{"formula": "Hg3S4Tl2", "sg": "#1", "xc": "an optimally tuned hybrid with spin-orbit coupling", "calculated E_g [eV]": 1.4, "lab value": "Hg3S4Tl2 (C2/c): optical gap = 2.05 eV (at an unstated temperature)"}
{"formula": "CoGeTe", "sg": "P21/c", "xc": "HSE06", "calculated E_g [eV]": 0.6, "lab value": "CoGeTe (orthorhombic, Pbca): band gap = 0.6 eV (approximate)"}
{"formula": "Ag3K3P2", "sg": "#166", "xc": "HSE06", "calculated E_g [eV]": 1.8}
{"formula": "B2Lu4O9", "sg": "#1", "xc": "HSE06", "calculated E_g [eV]": 6.2}
{"formula": "Ge3Mg4O12Ti", "sg": "#146", "xc": "HSE06", "calculated E_g [eV]": 5.2}
{"formula": "BeClF", "sg": "#36", "xc": "r2SCANh", "calculated E_g [eV]": 8.2}
{"formula": "AuBr6CuRb2", "sg": "#139", "xc": "HSE06", "calculated E_g [eV]": 0.7}
{"formula": "Ta3VC3", "sg": "R3m", "xc": "r²SCAN", "calculated E_g [eV]": 0.0}
{"formula": "EuO8P2Si", "sg": "#12", "xc": "HSE06", "calculated E_g [eV]": 3.9}
{"formula": "Al3CdP3Se", "sg": "#156", "xc": "HSE06", "calculated E_g [eV]": 2.6}
{"formula": "tin(II) tungstate", "sg": "#5", "xc": "DD-r2SCANH with spin-orbit coupling", "calculated E_g [eV]": 3.2, "lab value": "SnWO4 (β, P213): optical gap = 2.91 eV (powder, microcubes)"}
{"formula": "Na5AgSb2", "sg": "R-3m", "xc": "r2SCAN+rVV10", "calculated E_g [eV]": 0.7}
{"formula": "CuKLa2S6", "sg": "#15", "xc": "DD-r2SCANH with spin-orbit coupling", "calculated E_g [eV]": 2.9, "lab value": "band gap = 2.4 eV (powder, 295 K, diffuse reflectance)"}
{"formula": "K2Mg3SiP4", "sg": "C222", "xc": "DD-RSH-CAM", "calculated E_g [eV]": 2.4}
{"formula": "Sr2BiTaO6", "sg": "I4/m", "xc": "r²SCAN", "calculated E_g [eV]": 3.0}
{"formula": "BCd2NiO5", "sg": "#55", "xc": "r2SCAN+U", "calculated E_g [eV]": 0.3}